compound; symmetry; system; theory; remark; result; lab value
Al4AsSb3; P-4m2; -2% axial strain in the [100] direction; PBEsol; without LO-TO splitting; highest zone-center phonon 351 cm⁻¹; -
Y3PdAg2; P4/mmm; -; optB88-vdW; -; calculated band gap 0.0 eV; -
Pb3Sn3Se2S4; P1; -; LDA; -; volume 26 Å³ per atom; -
WGe2; I4/mmm; -; r2SCAN; -; "lattice constant a 3.323 Å; lattice constant c 8.183 Å; density 12.10 g/cm³; mean distance to the nearest neighbour 2.671 Å"; a = 3.32, c = 8.192 Å (powder, diffraction), density = 12.1 g/cm³ (MoSi2 type, X-ray density, Ge-rich limit of homogeneity range, X-ray powder diffraction)
sphalerite-type cadmium selenide; -; -3% axial strain in the [111] direction; r2SCAN; -; volume 29 Å³ per atom; unstrained CdSe (P63mc): volume = 28.05 Å³/atom (diffraction)
Mn6GaSn2Si3; Cmmm; at 8 GPa; PBEsol+DMFT; -; calculated band gap 0.0 eV; -
2H-silver aluminate; -; +1% axial strain in the [0001] direction; PBEsol+D3(BJ); -; "lowest optical phonon at the zone centre (negative if imaginary) 52.43 cm⁻¹; mean electronic relative permittivity 6.096; long-wavelength refractive index (mean over directions) 2.469; birefringence (extraordinary less ordinary index) -0.164"; -
ZrSn3Te8; R-3m; -; r²SCAN+rVV10; -; density of states within about 0.4 eV of the Fermi level 0.531 states/eV per atom; -